Computed values

crystal & space group & case & measured & functional & remark & result \\
\hline
Sr2RbAsI2 & P-6m2, no. 187 & - & - & PBEsol & - & K_0 23 GPa \\
Sn2WTaS8 & Pmm2, no. 25 & - & - & PBE+D3(BJ) & - & D(E) averaged from about 0.4 eV below to about 0.4 eV above E_F 0.365 states/eV per atom \\
NiPtFe2 & Pmmm, no. 47 & uniaxially strained by -1.2% along [010] & - & LDA & - & net magnetization 1.56 μB per atom \\
ordered MoSe0.5Te1.5 & P-6m2, no. 187 & (0001) biaxial strain, ε = -2% & - & rev-vdW-DF2 & - & cell volume per atom 23.4 Å³ per atom \\
Ga3NPAs & P3m1, no. 156 & - & - & revTPSS & doubtful: it includes the strain energy of another functional's geometry & ΔE_f -0.14 eV/atom \\
β-GaAlO3 & C2/m & - & - & PBE & - & unit cell dimension a 12.28 Å; b 3.026 Å; cell parameter along the c axis 5.765 Å; ρ 4.611 g cm⁻³; mean NN distance 1.820 Å; β (conventional cell) 103.3 degrees \\
SiC3 & P-4m2, no. 115 & - & - & PET-OMat-S (machine-learned potential) & - & Hill shear modulus 244.9 GPa; Hill-averaged Young's modulus 561.1 GPa; second-order elastic constant C11 606.1 GPa; second-order elastic constant C12 17.11 GPa; second-order elastic constant C13 123.6 GPa; second-order elastic constant C33 649.1 GPa \\
Mn6InGeC2 & P4/mmm & - & - & MACE-MPA-0 (machine-learned potential) & - & minimum optical phonon frequency ω_min at the Γ point (imaginary modes negative) 99.23 1/cm \\
Sr2TiSnO6 & P4/mmm & - & - & rVV10 & - & ρ 5.542 g cm⁻³; mean NN distance 2.149 Å; unit cell dimension a 4.039 Å; cell parameter along the c axis 8.040 Å; mean bond length between the Sr site and its 8 nearest neighbours 2.825 Å \\
WNbS3Se & P3m1, no. 156 & - & - & r²SCAN+rVV10+SOC & - & D(E) averaged from about 0.2 eV below to about 0.2 eV above E_F 0.442 states/eV per atom \\
ordered CoGe0.5Si0.5 & P2_1, no. 4 & uniaxially strained by +2% along [100] & - & PBEsol & - & calculated band gap 0.00 eV \\
orthorhombic tridymite (SiO2) & C2221 & +4.5% uniaxial strain along [010] & unstrained SiO2 (P42/mnm): optical gap 8.75 eV (single crystal, 290 K, optical absorption threshold) & HSE06@PBE & - & calculated minimum vertical band gap 7.332 eV \\
MgSnN2 (magnesium tin nitride) & P3m1, no. 156 & same cell size and shape as MgGeN2 & - & PBEsol & - & second-order elastic constant C33 332.7 GPa; second-order elastic constant C44 22.62 GPa; Poisson's ratio from the Hill-averaged bulk and shear moduli 0.414; longitudinal wave velocity of the polycrystalline aggregate 7.046 km s⁻¹; polycrystalline transverse sound velocity 2.696 km s⁻¹; θ_D^el 397.9 K \\
corundum V2O3 & R-3c & on the lattice of Cr2O3 & - & PBEsol & - & net magnetization 0.00 μB per atom \\
NbSI2 & - & isolated sheet & - & HSE06 & - & calculated minimum vertical band gap 1.298 eV \\
In2Cu3Ag & Amm2, no. 38 & (001) biaxial strain, ε = -1.2% & - & MACE-MPA-0 (machine-learned potential) & - & cell volume per atom 16.3 Å³ per atom \\